Computed values

Formula & Symmetry & System & Method & Remark & Result & experimental value \\
\hline
full-Heusler VFe₂Sn & - & Sb_Sn, doped with 25% antimony & PBEsol & not the ground state & unit cell dimension a 5.916 Å; average of the 8 shortest interatomic distances from the doping site 2.546 Å; lattice volume change on a per-atom basis 0.188 % & - \\
wurtzite AlN & P63mc & C substituting for N, 6.25% C & r2SCAN & - & unit cell dimension a 3.127 Å; lattice parameter c 4.962 Å; average of the 4 shortest interatomic distances from the doping site 1.963 Å; lattice volume change on a per-atom basis 1.135 % & - \\
SnSi3C4 & P3m1 & - & PBEsol & - & unit cell dimension a 3.199 Å; lattice parameter c 10.54 Å & - \\
hexagonal intermetallic Zr₃Cu₄Pb₂ & P-62m, hexagonal & - & PBEsol & - & unit cell dimension a 6.641 Å; lattice parameter c 4.212 Å; theoretical density 9.726 g/cm³; average nearest-neighbor distance 2.579 Å; mean interatomic distance between copper and its 6 nearest neighbouring atoms 2.575 Å & - \\
trigonal Mg₂ZnO₃ (magnesium zinc oxide) & P-3m1, trigonal & - & PBEsol & - & unit cell dimension a 2.999 Å; lattice parameter c 7.311 Å; theoretical density 4.725 g/cm³; average nearest-neighbor distance 2.109 Å; minimum interatomic distance 2.100 Å & - \\
orthorhombic Li₂CuO₂ (lithium copper oxide) & Immm, orthorhombic & F_O, doped with 10% fluorine & PBE & - & unit cell dimension a 2.941 Å; unit cell dimension b 3.720 Å; lattice parameter c 9.371 Å; average of the 6 shortest interatomic distances from the doping site 2.060 Å; lattice volume change on a per-atom basis 1.746 % & - \\
orthorhombic Fe₃CoB₂ (iron cobalt boride) & Fmm2, orthorhombic & Mn_Fe (next to 4 B, 3 Co and 8 Fe), +1.6% equibiaxial strain parallel to (010), a {110} plane of the underlying tetragonal lattice, Mn doping level 8.33% & LDA & - & unit cell dimension a 4.154 Å; unit cell dimension b 6.856 Å; lattice parameter c 7.113 Å; average of the 15 shortest interatomic distances from the doping site 2.435 Å; lattice volume change on a per-atom basis 0.170 % & - \\
trigonal ordered HfS₀.₅Se₀.₅Te & P3m1, trigonal & N_S, 1 of 4 replaced & PBE+D3(BJ) & - & unit cell dimension a 3.729 Å; lattice parameter c 12.64 Å; average of the 3 shortest interatomic distances from the doping site 2.066 Å; lattice volume change on a per-atom basis -1.852 % & - \\
cubic In & Fm-3m, cubic & Cd_In, 1 of 27 replaced & PBEsol & - & unit cell dimension a 4.663 Å; average of the 12 shortest interatomic distances from the doping site 3.279 Å; lattice volume change on a per-atom basis -0.357 % & - \\
orthorhombic FeNiB₂ (iron nickel boride) & Pmn2₁, orthorhombic & Mn_Fe, doped with 25% manganese & PBE & - & unit cell dimension a 2.962 Å; unit cell dimension b 5.431 Å; lattice parameter c 3.979 Å; average of the 7 shortest interatomic distances from the doping site 2.132 Å; lattice volume change on a per-atom basis 1.183 % & - \\
trigonal SbAlSe₃ & P3m1, trigonal & - & PBE+D3(BJ) & - & unit cell dimension a 3.927 Å; lattice parameter c 9.757 Å & - \\
rhombohedral GaZnAlO₄ (gallium zinc aluminum oxide) & R3m, rhombohedral & - & PBEsol & - & unit cell dimension a 3.124 Å; lattice parameter c 25.70 Å & - \\
C & - & Si substituting for C in a sheet, under +3.2% of biaxial strain in its plane, 1 in 32 & PBEsol & - & unit cell dimension a 2.541 Å; vertical distance between the top and bottom atoms 0.000 Å; average of the 3 shortest interatomic distances from the doping site 1.704 Å; change in the in-plane area per atom 0.000 % & - \\
hexagonal Mo₃TlTe₃ (molybdenum thallium telluride) & P6₃/m, hexagonal & Zn_Tl, 1 of 4 replaced & PBEsol & - & unit cell dimension a 9.328 Å; lattice parameter c 4.571 Å; average of the 9 shortest interatomic distances from the doping site 3.473 Å; lattice volume change on a per-atom basis -1.292 % & - \\
tetragonal BaZrAg₂Sb₄ (barium zirconium silver antimonide) & P4mm, tetragonal & W_Zr, 1 of 4 replaced & LDA & - & unit cell dimension a 4.268 Å; lattice parameter c 10.78 Å; average of the 12 shortest interatomic distances from the doping site 3.137 Å; lattice volume change on a per-atom basis -0.815 % & - \\
hexagonal WSnSe₄ (tungsten tin selenide) & P-6m2, hexagonal & Cr_W, 1 of 4 replaced & rev-vdW-DF2 & doubtful & unit cell dimension a 3.505 Å; lattice parameter c 12.90 Å; average of the 6 shortest interatomic distances from the doping site 2.527 Å; lattice volume change on a per-atom basis -0.968 % & - \\
phase III Na₂SO₄ & - & - & PBEsol & - & unit cell dimension a 5.619 Å; unit cell dimension b 8.941 Å; lattice parameter c 6.951 Å & a = 5.627, b = 8.966, c = 6.974 Å (diffraction, on the paper's own axes) \\
monoclinic MgZn₂O₃ (magnesium zinc oxide) & Cm, monoclinic & - & PBE & - & unit cell dimension a 11.94 Å; unit cell dimension b 3.300 Å; lattice parameter c 7.752 Å; theoretical density 4.562 g/cm³; average nearest-neighbor distance 1.992 Å; conventional-cell β 104.4 degrees & - \\
orthorhombic HfSn₃O₈ (hafnium tin oxide) & C222, orthorhombic & N_O (site 3 of 3), doped with 12.5% nitrogen & r2SCAN & - & unit cell dimension a 5.687 Å; unit cell dimension b 10.38 Å; lattice parameter c 5.685 Å; average of the 3 shortest interatomic distances from the doping site 2.126 Å; lattice volume change on a per-atom basis 1.733 % & - \\
GaAlO3 & R32 & Cl substituting for O (site 1 of 2), 1 in 24 & PBEsol & - & unit cell dimension a 4.977 Å; lattice parameter c 13.44 Å; average of the 4 shortest interatomic distances from the doping site 2.264 Å; lattice volume change on a per-atom basis 5.048 % & - \\
trigonal Bi₂SbTe₃ & P3m1, trigonal & - & PBE+D3(BJ) & - & unit cell dimension a 4.385 Å; lattice parameter c 23.65 Å & - \\
hexagonal CaCdGeP₂ & P6₃mc, hexagonal & - & PBEsol & - & unit cell dimension a 3.954 Å; lattice parameter c 16.72 Å & - \\
tetragonal CsAlO₂ (cesium aluminum oxide) & I4₁/amd, tetragonal & Si_Al, (001)-oriented, in-plane biaxial strain of -1%, 1 of 8 sites doped & PBEsol & - & unit cell dimension a 5.685 Å; lattice parameter c 8.190 Å; average of the 4 shortest interatomic distances from the doping site 1.645 Å; lattice volume change on a per-atom basis -0.506 % & - \\
trigonal Ti₃MoAl₂N₂ (titanium molybdenum aluminum nitride) & P3m1, trigonal & - & PBE & - & unit cell dimension a 2.998 Å; lattice parameter c 13.58 Å & - \\